Simulation summary

Q: What does r²SCAN give for rhombohedral B2SeS (R-3m)?
A: The calculated least direct gap is 3.23 eV.

Task: estimate the HSE result for monoclinic KSrGeF7 (C2).
Answer: calculated least direct gap 7.57 eV

Task: estimate the HSE result for rhombohedral AgZnScSe3 (silver zinc scandium selenide) (R3m).
Answer: calculated least direct gap 1.86 eV

Q: What does r2SCAN+rVV10 give for LaPS4 (Pnnm)?
A: The calculated least direct gap is 2.31 eV.

Task: estimate the HSE result for SrCdSn2O6 (C2/m).
Answer: calculated least direct gap 3.71 eV, density 5.58 g/cm³ and energy above competing phases 69 meV/atom

Q: What does HSE06+D3 give for rhombohedral Na2Cd(CO3)2 (R-3)?
A: The calculated least direct gap is 5.90 eV, the density is 3.72 g/cm³ and the energy above competing phases is 11 meV/atom.

Q: What does HSE give for monoclinic SnGeCl2F2 (P21)?
A: The calculated least direct gap is 4.61 eV.

Q: What does HSE give for monoclinic Cs2PoSeS (Cc)?
A: The calculated least direct gap is 1.57 eV and the calculated band gap with spin-orbit coupling is 1.40 eV.

Task: estimate the HSE result for orthorhombic Cu3VTe2S2 (Cmm2).
Answer: calculated least direct gap 1.59 eV

Task: estimate the HSE result for monoclinic calcium thiocyanate (C2/c).
Answer: calculated least direct gap 4.73 eV

Q: What does r²SCAN give for tetragonal K2HgSnS4 (potassium mercury tin sulfide) (I-42m)?
A: The calculated least direct gap is 2.36 eV.

Measurements on MgSnN2 (alloy, Fm-3m) find a band gap of 2.3 eV.
Task: estimate the HSE result for rhombohedral magnesium tin nitride (R-3m).
Answer: calculated least direct gap 3.50 eV, density 6.40 g/cm³ and energy above competing phases 81 meV/atom